{"compound": "AuNb", "space_group": "Cmme, orthorhombic", "method": "r2SCAN", "mean atomic volume [Å^3/atom]": 18}
{"compound": "AlGa2In2Sb5", "space_group": "R3m, rhombohedral", "method": "PBEsol", "mean atomic volume [Å^3/atom]": 31}
{"compound": "LiPd2Ni9", "space_group": "P-3m1", "method": "PET-OMat-S (machine-learned potential)", "mean atomic volume [Å^3/atom]": 12}
{"compound": "IrPtSn4", "space_group": "P4/mmm", "system": "-1.6% biaxial strain in the (001) plane", "method": "LDA", "mean atomic volume [Å^3/atom]": 21}
{"compound": "Cl", "space_group": "I4/m, tetragonal", "observed": "Cl (Cmce): volume 28.35 Å³/atom (100 K, diffraction)", "method": "LDA", "mean atomic volume [Å^3/atom]": 25}
{"compound": "Ba2SiS2Se2", "space_group": "P21/m, monoclinic", "method": "r2SCAN", "mean atomic volume [Å^3/atom]": 29}
{"compound": "Cu3Au-type Ir3Ti", "observed": "volume 14.36 Å³/atom (diffraction)", "method": "LDA", "mean atomic volume [Å^3/atom]": 14}
{"compound": "D03 Fe3Si", "system": "-0.8% uniaxial strain parallel to [001]", "observed": "unstrained Fe3Si (Fm-3m): volume 11.24 Å³/atom (diffraction)", "method": "HSE06", "remark": "doubtful", "mean atomic volume [Å^3/atom]": 12}